First-principles data

formula & symmetry & method & average volume per atom [A^3/atom] & measured \\
\hline
monoclinic Ru$_5$Rh$_3$ & P2/m & r²SCAN & 13.6 & - \\
HfTiPt2S8 & P2/m & r2SCAN+D3(BJ) & 19.8 & - \\
orthorhombic Ca$_2$RbCs$_3$H$_8$ & Amm2 & MACE-MPA-0+D3(BJ) (machine-learned potential) & 21.8 & - \\
tetragonal Zr$_5$Mg$_4$ & I4/mmm & r²SCAN & 22.4 & - \\
Zn2TeSe & Pmc21 & r²SCAN & 25.5 & - \\
monoclinic Sr$_2$AsPF$_2$ & Pm & r2SCAN+D3(BJ) & 19.6 & - \\
hcp In & - & r²SCAN & 26.1 & In (I4/mmm): volume = 26.14 Å³/atom (diffraction) \\
zircon-type VLuO$_4$ & I4$_1$/amd & HSE06 & 12.9 & volume = 12.80 Å³/atom (298 K, diffraction) \\